DFT results

SnBiSbS4, sheet; DFT (LDA) (remark: doubtful: it includes the strain energy of another functional's geometry); enthalpy of formation: -0.38 eV per atom
AuBiSn2O6 (No. 25); DFT-PBEsol; volume: 13.9 Å^3/atom
KTiSe2 (No. 160), (0001) plane strained biaxially by -4.5%, remaining dimensions unchanged; DFT-PBEsol; mean density of states in a window of roughly ±0.2 eV centred on EF: 0.592 states/eV per atom; average vF: 3.227 10⁵ m/s; maximum spin magnetic moment on a single atom: 0.000 μB; energy relative to the unstrained structure: 28.65 meV per atom; mean in-plane stress σ∥ (positive = tensile): -5.037 GPa
stage-1 RbC8, under uniaxial strain of +1.2% in the [010] direction; PET-OMAD-S (machine-learned potential); energy relative to the unstrained structure: 3.395 meV per atom; uniaxial stress (tension positive): 6.840 GPa
PdNi3Si2 (P-3m1), at 1.5 GPa; DFT-PBE; theoretical band gap: 0.00 eV
SrAl2ZrO6 (No. 123); DFT-PBEsol; bulk elastic modulus: 206 GPa
Ta3V8W (R3m), +2.4% biaxial strain in the (0001) plane; DFT-PBE; volume: 15.2 Å^3/atom
Co3NiSi4 (No. 146), ε_biax = -2% in the (11-20) plane; DFT-PBEsol; mean density of states in a window of roughly ±0.2 eV centred on EF: 0.379 states/eV per atom; mean in-plane stress σ∥ (positive = tensile): -9.148 GPa
C15 ScNi2; DFT-PBEsol; lattice parameter a: 6.811 Å; density: 6.824 g/cm3; average nearest-neighbor distance: 2.547 Å; vs expt.: a = 6.926 Å (C15 Cu2Mg type)
ZnTe; DFT-PBEsol (remark: doubtful); static dielectric constant ε0: 11.5; vs expt.: static permittivity 9.7 (cubic, 298 K)
4H-ZnS, initial symmetry P63mc; DFT-PBE; theoretical minimum direct band gap: 2.045 eV; vs expt.: band gap 3.85 eV (4H)
CdMn2SnO6 (No. 164); optB88-vdW; net spin moment: 0.76 Bohr magnetons per atom
SrMnCoAs2 (No. 119), (001) plane strained biaxially by +1.6%, remaining dimensions unchanged; DFT (LDA); net spin moment: 0.18 Bohr magnetons per atom
Ce3Al (No. 194); PET-OMat-S (machine-learned potential); volume: 25.9 Å^3/atom; vs expt.: volume 29.27 Å³/atom (diffraction)
Cs2Sr2BrCl5 (No. 139); DFT-PBEsol; volume: 36.3 Å^3/atom
BaAl2TiO6 (No. 155); DFT-PBEsol; density: 5.175 g/cm3; average nearest-neighbor distance: 1.923 Å; lattice parameter a: 5.287 Å; c: 13.32 Å; average distance from the Ti site to its 3 nearest neighbors: 1.896 Å
TaPtS4 (No. 10), under 1 GPa; DFT (LDA); volume: 18.0 Å^3/atom
Pb5C4Ge (No. 44); DFT (LDA); enthalpy of formation: 1.26 eV per atom
HfSnS4 (P-3m1); PBE+D3(BJ); volume: 22.1 Å^3/atom
Zn6MoWN8 (No. 6), ε_biax = +0.5% in the (010) plane; DFT (r2SCAN); lattice parameter a: 5.337 Å; b-axis length: 6.484 Å; c: 5.667 Å; density: 6.639 g/cm3; average nearest-neighbor distance: 1.931 Å; min. W–1NN distance: 1.867 Å
GeBiSb3Te7 (No. 156), ε_biax = -1.2% in the (0001) plane; DFT (LDA); theoretical minimum direct band gap: 0.188 eV
Li5PS4Cl2 (No. 38), under uniaxial strain of +1.5% in the [010] direction; DFT (LDA); electron effective mass: 1.19 mₑ
ScBi2FeO6 (No. 146); PET-OMat-S (machine-learned potential) (remark: not the ground state; without LO-TO splitting); ω_max(Γ): 631 cm⁻¹
HfSn3O8 (No. 47); DFT-PBEsol; volume: 12.3 Å^3/atom
InGaSTe (Pm), +1.6% biaxial strain in the (001) plane; MACE-MPA-0 (machine-learned potential); energy relative to the unstrained structure: 0.607 meV per atom; mean in-plane stress σ∥ (positive = tensile): 0.490 GPa
alpha-B (No. 166); DFT (r2SCAN); volume: 7.2 Å^3/atom; vs expt.: volume 7.32 Å³/atom (diffraction)
Ba4Cu2P3Cl3 (No. 12); SevenNet-l3i5 (machine-learned potential) (remark: doubtful: it relaxed to a cell whose proportions differ from the given one's by over 8%); volume: 31.3 Å^3/atom
InTe (P-6m2); PBE0@PBE; theoretical band gap: 1.34 eV; vs expt.: InTe (tetragonal TlSe-type, I4/mcm): band gap 0.4 eV (77 K, scanning tunnelling spectroscopy)
Ti2RuAl3 (I-4m2), -1.2% biaxial strain in the (001) plane; DFT-PBEsol; theoretical band gap: 0.00 eV
WSi (No. 187); DFT-PBEsol (remark: without LO-TO splitting); ω_max(Γ): 412 cm⁻¹
In2O3 (No. 12), ε_biax = +1% in the (100) plane; DFT-PBEsol; energy relative to the unstrained structure: 1.829 meV per atom; mean in-plane stress σ∥ (positive = tensile): 2.328 GPa
MoRu2Ni (P-6m2); WC; theoretical band gap: 0.00 eV